C22H24S4 (P-1): calculated and measured properties

Volume: calculated: r2SCAN+rVV10 9.781 Å³/atom; r2SCAN+D3(BJ) 9.834 Å³/atom; SevenNet-l3i5+D3(BJ) (machine-learned potential) 9.654 Å³/atom | lab: 10.50 Å³/atom (293 K, diffraction)